| Formula | Symmetry | Case | measured | Theory | Atomic volume [Å³/atom] |
|---|---|---|---|---|---|
| La2PtGa10 | I4/mmm | - | - | MACE-MPA-0 (machine-learned potential) | 20.2 |
| cubic BaNbO3 | - | - | volume = 13.18 Å³/atom (diffraction) | revTPSS | 13.8 |
| C26H16O2 | P2_1/c | external pressure of 1.5 GPa | C26H16O2 (P21/c) at ambient pressure: volume = 10.26 Å³/atom (296 K, diffraction) | r²SCAN+D3(BJ) | 8.7 |
| MoAl | Pmma | - | - | HSE06 hybrid DFT | 15.0 |
| TaMnRu6 | P4/mmm | - | - | GGA-PBEsol | 13.6 |
| kesterite CZSiS | I-4 | - | Cu2ZnSiS4 (Pmn21): volume = 18.26 Å³/atom (296 K, diffraction) | GGA-PBEsol | 17.6 |
| PtNi | P2_13 | - | - | EAM (force field) | 12.8 |
| tetragonal thallium monoselenide | - | - | volume = 28.02 Å³/atom (diffraction) | GGA-PBEsol | 27.6 |